Calculated properties

GGA-PBE predicts that CsTlP2S6 (#44) (remark: doubtful: it includes the strain energy of another functional's geometry) has an E_form of -0.54 eV/atom. GGA-PBE gives the (110) surface of NbFeSb (F-43m) (12.6 Å film) (remark: doubtful) an E_vac − E_F of 4.10 eV. GGA-PBE gives the (11-20) ordered Sc0.5In0.5N surface (#166) (4.9 Å thick) a surface energy per unit area of 2.14 J/m². GGA-PBEsol predicts that In2GaAs3 (I-4m2) has an atomic volume of 26.3 Å³/atom. GGA-PBEsol gives Hf on the Bi site (Hf(Bi)) in demicheleite-(Br) (bismuth sulfobromide) (sublattice concentration 1/8) (remark: doubtful: it includes the strain energy of another functional's geometry) a substitution energy of -1.89 eV. DFT-LDA gives NbNiSi (F-43m) an a-axis lattice constant of 5.568 Å, a density of 6.914 g cm⁻³, a nearest-neighbor distance averaged over all atoms of 2.411 Å and a closest atom–atom distance of 2.411 Å. GGA-PBEsol predicts that Mn3Si (Fm-3m) (remark: doubtful) has an atomic volume of 10.8 Å³/atom. Measurements on it find a volume of 11.71 Å³/atom (diffraction). SCAN gives the (010) Pb3Sn2Se2Te3 surface (#44) (12.5 Å thick) an ionization potential (IP) of 4.17 eV. GGA-PBE gives the (11-20) Ga5Sb4Bi surface (#160) (4.4 Å thick) an EA of 3.88 eV. HSEsol gives the (100) ordered Sn0.5Si0.5O2 surface (#82) (5.3 Å thick) a computed bandgap of 4.26 eV. MACE-MPA-0+D3(BJ) (machine-learned potential) gives H5P3O10 (#2) a K_0 of 36 GPa. GGA-PBE predicts that the (11-20) surface of Ga2AlP2As (P3m1) (9.8 Å film) has a computed bandgap of 0.96 eV.